Simulation summary

rock-salt CaO [Fm-3m], -1% biaxial strain in the (111) plane / PET-OMAD-S (machine-learned potential) / atomic volume: 13 Å³/atom; vs expt.: unstrained CaO (Fm-3m): volume 13.97 Å³/atom (293 K, diffraction)
triclinic CuInSnTe₃Se [No. 1] / DFT (LDA) / atomic volume: 30 Å³/atom
trigonal Pt₃CuAl₂ [No. 156] / DFT-HSE06 / atomic volume: 15 Å³/atom
orthorhombic TiMoN [No. 31] / DFT-HSE06 / atomic volume: 12 Å³/atom